Computed values

Ca4Pd4ZnAg (C2/m) by r2SCAN+SOC -> density of states within about 0.2 eV of the Fermi energy 0.368 states/eV per atom
Sc2InGaN4 (P3m1), -0.8% uniaxial strain along [0001] by PBEsol on HSE06 bands+SOC -> electron mobility (directional average, 300 K) 404.9 cm²/(V s), electron mobility parallel to the applied stress at room temperature 216.0 cm²/(V s), average electron mobility perpendicular to the stress at room temperature 499.4 cm²/(V s), p-type carrier mobility at room temperature (orientational average) 18.59 cm²/(V s), μh along the stress axis at room temperature 0.058 cm²/(V s), average hole mobility perpendicular to the stress at room temperature 27.86 cm²/(V s)
CuPt-ordered GaAlAs2, at 0.5 GPa by MS2 -> V/N 22.8 A^3/atom
Sn3Pb2Si3 (Amm2) by PBEsol -> softest optical mode frequency at q = 0 (negative if unstable) 16.67 1/cm
Y2Fe2BC (Imma) by r2SCAN+rVV10 -> density of states within about 0.4 eV of the Fermi energy 0.893 states/eV per atom, enthalpy of mixing ΔH_mix from the P4/nmm end members YFeB and YFeC 34.16 meV per atom
Ga4Al3P7 (R3m) by PBEsol (remark: without LO-TO splitting) -> ω_max(Γ) 462 1/cm
BeCu2PbSe4 (I-42m) by PBEsol -> C33 78.31 GPa, C44 29.88 GPa, Hill-averaged Poisson ratio 0.353, isotropic aggregate VP 3.847 km/s, polycrystalline shear wave velocity 1.833 km/s, Debye temperature from elastic constants 220.0 K
high-temperature tetragonal niobium oxide phosphate, on the lattice of NbAsO5 by HSE06 -> computed lowest direct bandgap 4.899 eV
CuInBi (P63mc) by AM05 -> density of states within about 0.2 eV of the Fermi energy 0.456 states/eV per atom
Cd2Si2PSbAs2 (C2), +2% uniaxial strain along [010], other dimensions held by r²SCAN -> computed band gap 0.84 eV
FeRh3Al2 (P4/mmm), +3% uniaxial strain along [100] by r²SCAN -> density of states within about 0.2 eV of the Fermi energy 0.395 states/eV per atom, electron spin polarization in an energy window around EF -41.78 %, largest local spin magnetic moment μ_spin 3.459 μ_B, energy relative to the unstrained structure 6.891 meV per atom, tension-positive uniaxial stress 4.475 GPa
CaIrRuGe2 (I-4m2) by HSE06 (remark: without LO-TO splitting) -> ω_max(Γ) 280 1/cm
Ta2NbWRu2 (Cmmm), at 15 GPa by r²SCAN (remark: without LO-TO splitting) -> ω_max(Γ) 265 1/cm
marcasite FeTe2 (Pnnm), at 3 GPa by PBEsol (remark: without LO-TO splitting) -> ω_max(Γ) 290 1/cm
SnGeSi4 (P3m1) by r²SCAN -> V/N 22.8 A^3/atom
Ba2RuCuN (P4/mmm) by MACE-MPA-0 (machine-learned potential) (remark: without LO-TO splitting) -> ω_max(Γ) 454 1/cm
Cd7S4Se3 (R3m) by B3LYP -> computed band gap 1.84 eV
Mg3InAlS6 (R3m) by PET-OMat-S+D3(BJ) (machine-learned potential) -> B0 59 GPa
LaPdZnGe2 (I-4m2), +2% biaxial strain in the (110) plane, other dimensions held by PBEsol (remark: without LO-TO splitting) -> ω_max(Γ) 216 1/cm
TiAlSi (P-62m) by PET-OMAD-S (machine-learned potential) -> E_f -0.50 eV per atom
HfNbBN (R3m) by MACE-MPA-0 (machine-learned potential) -> V/N 12.0 A^3/atom
Sc2Rh6B (Fm-3m) by LDA -> density of states within about 0.2 eV of the Fermi energy 0.589 states/eV per atom
BSb (P42/mnm) by r2SCANh -> computed lowest direct bandgap 1.363 eV
In2ZnHfN4 (Pm) by PBEsol -> harmonic average of the effective mass of holes over crystal directions 0.340 m_0, polycrystalline shear modulus in the Voigt-Reuss-Hill approximation 50.59 GPa, modulus of elasticity (Hill average) 135.6 GPa, Hill-averaged Poisson ratio 0.340, isotropic aggregate VP 5.227 km/s
NbTa2 (Fd-3m) by PET-MAD-S 1.6 (machine-learned potential) (remark: without LO-TO splitting) -> ω_max(Γ) 285 1/cm
Sc4Au3In (R-3m), at 4.5 GPa by r2SCAN+SOC -> density of states within about 0.2 eV of the Fermi energy 0.642 states/eV per atom
InGa2P3 (I-4m2) by PET-OMat-S (machine-learned potential) -> V/N 22.6 A^3/atom
BeSiAs2 (I-42d), on the lattice of BeSiP2 by GW (G0W0@r2SCAN) -> computed lowest direct bandgap 1.311 eV
sulphur trioxide (P21/c), +2.25% biaxial strain in the (001) plane by rVV10 -> V/N 13.6 A^3/atom; vs experiment: unstrained SO3 (P21/c): volume 13.78 Å³/atom (diffraction)
CuYTe2 (I-42d) by HISS -> computed band gap 2.35 eV; vs experiment: CuYTe2 (low-temperature trigonal, P-3m1): band gap 0.6 eV (ceramic)
Ac2Se2Te (P-3m1) by HSE06 -> lattice parameter a 5.051 angstrom, c 8.097 angstrom, ρ 6.866 g/cc, average nearest-neighbor distance 3.144 angstrom, Se–neighbour distance averaged over the 4 closest atoms 3.057 angstrom
BaSeI (Immm) by TPSS -> E_f -1.75 eV per atom